{"formula": "Cu5NiF8", "sg": "R-3m", "xc": "PBE+U", "formation energy per atom [eV/atom]": -1.51}
{"formula": "willemite-II silicon nitride", "sg": "I-43d", "case": "under an applied pressure of 5 GPa", "xc": "GGA-PBE", "cell volume per atom [Å³ per atom]": 9.6, "experiment": "Si3N4 (P63/m) at ambient pressure: volume = 10.42 Å³/atom (diffraction)"}
{"formula": "palladium (Pd)", "sg": "Fm-3m", "xc": "rSCAN", "D(E) averaged from about 0.2 eV below to about 0.2 eV above EF [states/eV per atom]": 2.069, "average Fermi velocity [10⁵ m/s]": 2.909}
{"formula": "K2SeBr6", "sg": "Fm-3m", "case": "at 2 GPa", "xc": "HSE06@PBE", "theoretical Eg (direct) [eV]": 2.872}